Computed values

phenacite-type Ge$_3$N$_4$
functional: r2SCAN
volume per atom: 12.3 Å^3/atom

Hg$_5$Pb [Pmmn]
functional: PBEsol
volume per atom: 24.5 Å^3/atom

hexagonal InGaO3 [P63/mmc]
functional: r2SCAN+rVV10
volume per atom: 11.5 Å^3/atom
experiment: volume 11.42 Å³/atom (diffraction)

AlMoO$_3$ [C2/c]
functional: r2SCAN+U
volume per atom: 12.4 Å^3/atom

scheelite-type BaWO$_4$ [I4$_1$/a]
functional: r2SCAN
volume per atom: 16.8 Å^3/atom

SrTeO3 [P21/c]
functional: HSE06
volume per atom: 17.4 Å^3/atom
experiment: SrTeO3 (C2): volume 17.89 Å³/atom (295 K, diffraction)

Nb$_4$H$_3$Se$_2$S$_6$ [P6$_3$/mmc]
functional: r2SCAN+rVV10
volume per atom: 16.5 Å^3/atom

hedenbergite (CaFeSi$_2$O$_6$)
functional: r2SCAN+U
volume per atom: 11.3 Å^3/atom
experiment: volume 11.27 Å³/atom (297 K, diffraction)

Ca$_6$Sn$_2$NF [Fm-3m]
functional: r2SCAN
volume per atom: 23.4 Å^3/atom

Sr3Ga2Ge4O14 [C2]
functional: HSE06
volume per atom: 13.1 Å^3/atom

ScZr2N3 [Immm]
functional: r2SCAN
volume per atom: 11.8 Å^3/atom

Bi$_6$VO$_{12}$ [R-3]
functional: r2SCAN
volume per atom: 14.7 Å^3/atom

TlSrCl3 [Cmcm]
functional: r2SCAN+rVV10
volume per atom: 30.3 Å^3/atom

Sc$_4$S$_3$ [I-43d]
functional: r2SCAN
volume per atom: 16.8 Å^3/atom

SrZn$_5$ [P6/mmm]
functional: r2SCAN
volume per atom: 18.2 Å^3/atom
experiment: SrZn5 (Pnma): volume 19.59 Å³/atom (diffraction)

Cu2Al2SeS3 [C2]
functional: r2SCANh
volume per atom: 19.1 Å^3/atom

Ba(IO$_3$)$_2$ [C2/c]
functional: r2SCANh
volume per atom: 18.6 Å^3/atom

Cs$_3$Nd(PO$_4$)$_2$ [P-3m1]
functional: r2SCAN
volume per atom: 18.5 Å^3/atom

Rb$_3$BP$_2$ [C2/c]
functional: r2SCAN
volume per atom: 32.6 Å^3/atom
experiment: volume 32.33 Å³/atom (diffraction)

ScAl2CON [R-3m]
functional: r2SCAN
volume per atom: 11.1 Å^3/atom

B2 HfRu [Pm-3m]
functional: r2SCAN
volume per atom: 16.9 Å^3/atom
experiment: volume 16.77 Å³/atom (diffraction)

Nb$_3$N$_2$ [Immm]
functional: HSE06
volume per atom: 12.2 Å^3/atom

Sr$_2$Pd$_5$Sb$_3$ [Ibam]
functional: r2SCAN
volume per atom: 22.5 Å^3/atom

Hf$_3$N [P6$_3$22]
functional: r2SCAN+rVV10
volume per atom: 17.2 Å^3/atom

Li$_3$Ta$_{12}$O$_{31}$ [Pm]
functional: r2SCAN
volume per atom: 12.8 Å^3/atom

Sc$_2$CuGa$_3$ [Pmm2]
functional: r2SCAN
volume per atom: 17.0 Å^3/atom

GdTa$_7$O$_{19}$ [P-6c2]
functional: r2SCAN
volume per atom: 12.4 Å^3/atom

Sc8C2N3 [C2/m]
functional: PBEsol
volume per atom: 14.5 Å^3/atom

Ba2ZnWO6 [Fm-3m]
functional: r2SCAN
volume per atom: 13.4 Å^3/atom
experiment: volume 13.37 Å³/atom (diffraction)

CaNi$_2$Al [Fm-3m]
functional: r2SCAN
volume per atom: 15.1 Å^3/atom

AgIn$_2$AsS$_2$ [Cc]
functional: r2SCAN
volume per atom: 26.0 Å^3/atom

AgZn$_2$GaTe$_4$ [Cm]
functional: r2SCAN+rVV10
volume per atom: 29.2 Å^3/atom